Calculated properties

Si7Ge [Cm] by MACE-MPA-0 (machine-learned potential) -> volume 20.9 Å³ per atom
Cd3SSe2 [P-3m1] by GGA-PBEsol -> volume 21.3 Å³ per atom
cubic ScInO₃ [Pm3̄m, cubic] by GGA-PBE -> volume 13.3 Å³ per atom
orthorhombic Cu₂CdSnTe₂S₂ [Fmm2, orthorhombic], (001) in-plane biaxial strain of +2% by r2SCAN meta-GGA -> volume 25.8 Å³ per atom
trigonal ScAlP₂ [P3m1, trigonal] by PET-OMat-S (machine-learned potential) -> volume 23.5 Å³ per atom
Ru2GeSi [P21], +4.5% uniaxial strain along [100] by GGA-PBEsol -> volume 13.7 Å³ per atom
orthorhombic Y₃Ni₄Sn₂Ge₂ [Immm, orthorhombic] by GGA-PBE -> volume 18.4 Å³ per atom
LuAlHfO5 [Amm2], at 6 GPa by r2SCAN meta-GGA -> volume 12.5 Å³ per atom
RbPb2I5 [I4/mcm], at 4 GPa by PBEsol+D3 -> volume 32.5 Å³ per atom
tetragonal TaI₄ [P4/mcc, tetragonal] by GGA-PBEsol -> volume 44.1 Å³ per atom
α-quartz SiO2 [P3121] by rev-vdW-DF2 -> volume 12.4 Å³ per atom [lab value: volume 12.57 Å³/atom (diffraction)]
trigonal WTi₂CrN₄ [P3̄m1, trigonal] by SevenNet-0 (machine-learned potential) (remark: not the ground state) -> volume 9.6 Å³ per atom